| Crystal | Symmetry | Case | Theory | Remark | Result | lab value |
|---|---|---|---|---|---|---|
| zinc-blende aluminum antimonide | - | - | GGA-PBEsol | without LO-TO splitting | highest Γ-point phonon frequency 312 cm⁻¹ | highest zone-centre phonon = 319 cm⁻¹ (infrared reststrahlen reflectivity) |
| NbTi2 | Fd-3m, cubic | - | r²SCAN+rVV10 | - | electronic density of states near the Fermi level (within about 0.2 eV) 1.295 states/eV per atom; spin polarization ratio near the Fermi energy -2.27 %; maximum spin magnetic moment on a single atom 0.794 μB | - |
| NbW2S4 | C2/m, monoclinic | - | PBEsol+DMFT | - | largest long-lived d-shell local moment in the paramagnetic state 0.239 μB; largest instantaneous d-shell magnetic moment 1.726 μB; m*/m_band 1.105 | - |
| LaAuSb2 | P4/nmm, tetragonal | - | BEEF-vdW | - | V/N 27.0 A^3/atom | volume = 25.66 Å³/atom (diffraction) |
| Mg2ZrS4 | C2/m, monoclinic | - | GGA-PBEsol | doubtful | mean high-frequency relative permittivity 6.788; long-wavelength index of refraction (isotropic average) 2.605 | - |
| RbC2N2Br | C2/m | -1.5% biaxial strain in the (001) plane | GGA-PBEsol | - | lattice constant a 7.784 Å; lattice constant b 4.562 Å; cell parameter along the c axis 9.626 Å; calculated density 2.158 g/cm³; mean nearest-neighbor separation 1.627 Å; shortest Br–X distance (X in the first shell) 2.097 Å | - |
| Mg2TiCu | I4/mmm, tetragonal | - | HSE | - | electronic density of states near the Fermi level (within about 0.2 eV) 0.406 states/eV per atom | - |
| Zr4NiPd | I422, tetragonal | - | GGA-PBEsol | - | V/N 18.6 A^3/atom | - |
| Co4PtAl5 | P4/mmm | - | r²SCAN | - | lattice constant a 2.805 Å; cell parameter along the c axis 15.12 Å; calculated density 7.899 g/cm³; mean nearest-neighbor separation 2.472 Å; shortest Pt–X distance (X in the first shell) 2.681 Å; longest Pt–X distance (X = first-shell neighbor) 2.805 Å | - |
| ZnHgSeTe | P3m1, trigonal | (001) biaxial strain, ε = +1.5% | Stillinger-Weber (force field) | without LO-TO splitting | highest Γ-point phonon frequency 300 cm⁻¹ | - |
| Pb3ZnSe4 | P4/mmm | - | GGA-PBEsol | without LO-TO splitting | highest Γ-point phonon frequency 188 cm⁻¹ | - |
| Nb2GaB | Cm, monoclinic | - | r²SCAN | - | electronic density of states near the Fermi level (within about 0.4 eV) 0.350 states/eV per atom; highest zone-center phonon frequency of the computed cell 682.9 cm⁻¹ | - |
| lanthanum indate | P63/mmc, hexagonal | uniaxially strained by -3% along [11-20] | HSE | - | theoretical bandgap 3.65 eV | - |
| Ba3SiO | Imma, orthorhombic | - | GGA-PBEsol | - | formation energy from the elements -1.30 eV atom⁻¹ | - |
| PtZnC4N4 | P42/mcm | - | PET-OMAD-S+D3(BJ) (machine-learned potential) | - | V/N 18.6 A^3/atom | - |
| Y3SeP2 | Immm, orthorhombic | - | PET-OMat-S (machine-learned potential) | without LO-TO splitting | highest Γ-point phonon frequency 294 cm⁻¹ | - |
| NbSnS2Se2 | P-6m2, hexagonal | - | rVV10 | doubtful: the cell is unstable against strain in DFT | C11 122.7 GPa; C12 43.06 GPa; C13 19.06 GPa; C33 54.46 GPa; C44 -103.7 GPa | - |
| Ti2RhC | P63/mmc, hexagonal | - | r²SCAN | - | calculated density 6.913 g/cm³; mean nearest-neighbor separation 2.254 Å; lattice constant a 3.000 Å; cell parameter along the c axis 12.98 Å; Ti-site bond length averaged over the 3 nearest neighbours 2.115 Å | - |
| NiCoO2 | R-3m | - | MS-PBEl | - | electronic density of states near the Fermi level (within about 0.2 eV) 0.213 states/eV per atom; average Fermi velocity 3.963 10⁵ m/s | - |
| CIN | R3m, rhombohedral | at 2 GPa | PET-MAD-S 1.6+D3(BJ) (machine-learned potential) | - | frequency of the lowest Γ-point optical mode (negative values denote imaginary frequencies) 145.0 cm⁻¹ | - |
| SrZrN2 | R-3m, rhombohedral | - | vdW-DF2 | - | V/N 15.6 A^3/atom | - |
| FeSi | Pm-3m | -1% biaxial strain in the (111) plane | GGA-PBEsol | - | frequency of the lowest Γ-point optical mode (negative values denote imaginary frequencies) 302.8 cm⁻¹ | - |
| MoAlB MAB phase | - | - | GGA-PBEsol | - | electron-phonon coupling parameter 0.200; electron MFP at 300 K 12.12 nm | - |
| CdPSe3 | R-3, rhombohedral | - | MACE-MPA-0+D3(BJ) (machine-learned potential) | - | frequency of the lowest Γ-point optical mode (negative values denote imaginary frequencies) 29.82 cm⁻¹ | - |